Within LDA, the rhombohedral GeSSeSn(11-20) surface in R3m, #160 (8.0 Å film) is found to have an ionisation energy of 5.0 eV.

the CuPt-ordered GaInP2(11-20) surface in R3m, #160 (6.0 Å film) was studied in PBE0@PBE, where its ionisation energy equals 6.1 eV.

Within rSCAN, the monoclinic titanium orthosilicate(001) surface in P21, #4 (4.8 Å film) is found to have an ionisation energy of 6.6 eV.

The (010) surface of BaNCSCl in P21/m (7.0 Å film) was studied in PBEsol+D3, where its ionisation energy equals 5.4 eV.

the alpha-cristobalite germanium dioxide(001) surface (7.3 Å film) was studied in PBE, where its ionisation energy equals 8.1 eV.

Experimentally, the (10-10) surface of ZnO (P63mc) has an ionisation energy of 8 eV ((10-10) face). Within PBE, the wurtzite zinc oxide(10-10) surface (8.5 Å film) is found to have an ionisation energy of 5.8 eV.

Experiment gives SiO2 (amorphous) an ionisation energy of 9.4 eV. the alpha-quartz silica(0001) surface (5.4 Å film) was studied in PBEsol, where its ionisation energy equals 8.3 eV.

In experiments on AgCl (Fm-3m), the ionisation energy is 6 eV (photoemission threshold). Within RPBE, the (110) surface of rock-salt AgCl in Fm-3m (11.9 Å film) is found to have an ionisation energy of 5.6 eV.

Experiment gives BiSeI (Pnma) an ionisation energy of 6.3 eV (approximate, BiOI contamination on sample surface). The (010) surface of BiSeI in Pnma (6.3 Å film) was studied in LDA, where its ionisation energy equals 5.6 eV.

Within PBE, the (11-20) surface of PbSnSSe in R3m (4.3 Å film) is found to have an ionisation energy of 4.7 eV.

Within optB86b-vdW, a sheet of Sn2SeTe in P21/m (2 layers) is found to have an ionisation energy of 4.5 eV.

the orthorhombic GeO4Si(100) surface in Cmmm, #65 (6.1 Å film) was studied in HSE06@PBE, where its ionisation energy equals 9.6 eV.

Within r2SCAN, a sheet of SnPtSSe3 (remark: doubtful) is found to have an ionisation energy of 5.9 eV.

A sheet of trigonal Ga2SeTe in P3m1, #156 (1 layer) was studied in HSE06@PBE (remark: doubtful), where its ionisation energy equals 5.8 eV.

the orthorhombic sodium tantalate(100) surface in Cmcm, #63 (14.4 Å film) was studied in PBE, where its ionisation energy equals 7.2 eV.

Within PBEsol, the chalcopyrite cadmium germanium arsenide(110) surface (6.3 Å film) is found to have an ionisation energy of 5.1 eV.

the rhombohedral CdLi4P2(11-20) surface in R-3m, #166 (4.4 Å film) was studied in BLYP, where its ionisation energy equals 3.3 eV.

A sheet of Hf2Se6Zr was studied in PBEsol, where its ionisation energy equals 5.5 eV.

Within PBEsol, the trigonal AsGa2P(11-20) surface in P3m1, #156 (9.8 Å film) is found to have an ionisation energy of 5.3 eV.

Within optB88-vdW, a sheet of orthorhombic MoTe4W in Pmma, #51 (1 layer) is found to have an ionisation energy of 4.9 eV.

A sheet of Ge4H (with Br for the outermost H) was studied in PBE, where its ionisation energy equals 5.4 eV.

the ilmenite-type magnesium metagermanate(0001) surface (4.6 Å film) was studied in r2SCAN, where its ionisation energy equals 5.1 eV.

the rhombohedral zinc silicon nitride(11-20) surface in R-3m, #166 (7.1 Å film) was studied in LDA, where its ionisation energy equals 4.7 eV.

The (11-20) surface of YAlO3 in R-3c (5.3 Å film) was studied in PBEsol, where its ionisation energy equals 6.4 eV.